Formula	Space group	System	Method	Remark	Result	experimental value
TiZr2SiO8	Cmmm	-	PBE	-	lattice parameter along the a axis 6.557 Å; b-axis length 6.649 Å; length of lattice vector c 6.142 Å; theoretical density 4.792 g cm⁻³; average distance from each atom to its closest neighbor 1.903 Å; shortest center-to-vertex distance in the Si coordination polyhedron 1.826 Å	-
Ti3HfSi8	Pmm2	-	PET-OMAD-S (machine-learned potential)	without LO-TO splitting	highest-frequency Γ mode without LO–TO splitting 459 cm^-1	-
Mn3Co3S8	R-3m	-	PBEsol	doubtful: it includes the strain energy of another functional's geometry	heat of formation -0.6 eV per atom	-
NbZrHfN3	P-3m1	+2% uniaxial strain along [11-20], other dimensions held	PBE	-	calculated band gap Eg 0.0 eV	-
Sn2Si3Ge5	Cm	+2.4% biaxial strain in the (100) plane	PET-OMAD-S (machine-learned potential)	-	volume per atom 25 Å³ per atom	-
hexagonal CrTe	-	+2% biaxial strain in the (0001) plane	PET-OMat-S (machine-learned potential)	not the ground state	strain energy per atom 5.246 meV per atom; mean in-plane stress σ∥ (positive = tensile) 1.652 GPa	-
Zn2SSe	P3m1	at 3 GPa	PET-OMat-S+D3(BJ) (machine-learned potential)	-	frequency of the lowest Γ-point optical mode (negative values denote imaginary frequencies) 40.68 cm^-1	-
SnSi5C6	P3m1	+2.25% biaxial strain in the (0001) plane, other dimensions held	PBE	-	direction-averaged hole mass mh (harmonic mean) 0.628 mₑ; mean in-plane stress σ∥ (positive = tensile) 10.37 GPa	-
Bh PtCo	-	at 4 GPa	LDA	-	net magnetization 1.1 μ_B/atom	PtCo (CuAu type, P4/mmm) at ambient pressure: saturation moment per atom = 1 μB (0 K, ordered state)
B20 NiSi	P213	+3% uniaxial strain along [110]	PBE	-	volume per atom 12 Å³ per atom	unstrained NiSi (Pnma): volume = 12.09 Å³/atom (diffraction)
SrSc2PbO6	R32	-	MACE-MPA-0 (machine-learned potential)	without LO-TO splitting	highest-frequency Γ mode without LO–TO splitting 683 cm^-1	-
NbPbO3	Pm-3m	-	PBEsol	-	N(E) within ~0.2 eV of EF 0.389 states/eV per atom	-
AlGaIn3P5	Imm2	-	SevenNet-0 (machine-learned potential)	-	volume per atom 24 Å³ per atom	-
PtO2	-	sheet, +0.8% biaxial strain in its plane	PBEsol	-	average distance from each atom to its closest neighbor 2.034 Å; z_max − z_min of the atomic positions 1.838 Å; shortest center-to-vertex distance in the Pt coordination polyhedron 2.034 Å; longest Pt–X distance (X = first-shell neighbor) 2.034 Å	-
Hf2ZrBa3O9	P-3m1	-	PBE	doubtful: it includes the strain energy of another functional's geometry	heat of formation -3.4 eV per atom	-
GaAl3O6	Cm	+1.6% uniaxial strain along [001]	SevenNet-l3i5 (machine-learned potential)	-	volume per atom 10 Å³ per atom	-